r2SCAN run on CsNaZnS2 in C2/c, -3% uniaxial strain along [100] finished: volume = 26 Å³ per atom
rVV10 run on USSe in Pnma, orthorhombic, under uniaxial strain of +1.5% in the [100] direction finished: volume = 23 Å³ per atom
r2SCAN run on InMn2Rh3 in P4/mmm, tetragonal finished: volume = 15 Å³ per atom
r2SCAN run on La3Cu2Sn4 in C2/m, monoclinic, -2% biaxial strain parallel to (100) finished: volume = 26 Å³ per atom
HISS+SOC run on PbHg4SeTe4 in Imm2, orthorhombic finished: volume = 35 Å³ per atom
r2SCAN run on HfV2N in P4/nmm finished: volume = 13 Å³ per atom
rev-vdW-DF2 run on TiSOCl6 in P-1, triclinic, at p = 2 GPa finished: volume = 22 Å³ per atom
MACE-MPA-0 (machine-learned potential) run on CoPt12Li3 in P4/mmm finished: volume = 14 Å³ per atom
r2SCAN+SOC run on molybdic oxide in P6/mmm, hexagonal finished: volume = 11 Å³ per atom [measured: MoO3 (Pnma): volume 12.68 Å³/atom (diffraction)]
r2SCAN run on AlB2-type yttrium disilicide, under uniaxial strain of -2% in the [0001] direction finished: volume = 19 Å³ per atom [measured: unstrained YSi2 (P6/mmm): volume 17.71 Å³/atom (diffraction)]
r2SCAN run on TaPt2Pd in Pmmn, orthorhombic, -1.6% biaxial strain parallel to (001) finished: volume = 15 Å³ per atom
PBEsol run on Cu2Al5 in R-3m, rhombohedral, +0.8% biaxial strain parallel to (0001) finished: volume = 15 Å³ per atom
r2SCAN run on ZnSnAsP in I2_12_12_1, orthorhombic, under uniaxial strain of +3.6% in the [100] direction finished: volume = 24 Å³ per atom
r2SCAN+D3(BJ) run on C6H16Al2Cl4N2 in P-1, triclinic, at p = 0.5 GPa finished: volume = 11 Å³ per atom
WC run on Mn2C in Pnnm, orthorhombic, under uniaxial strain of +1.6% in the [010] direction finished: volume = 9 Å³ per atom
PBEsol run on Al5Sb3Te3 in Pmm2, orthorhombic, +0.5% biaxial strain parallel to (001) finished: volume = 30 Å³ per atom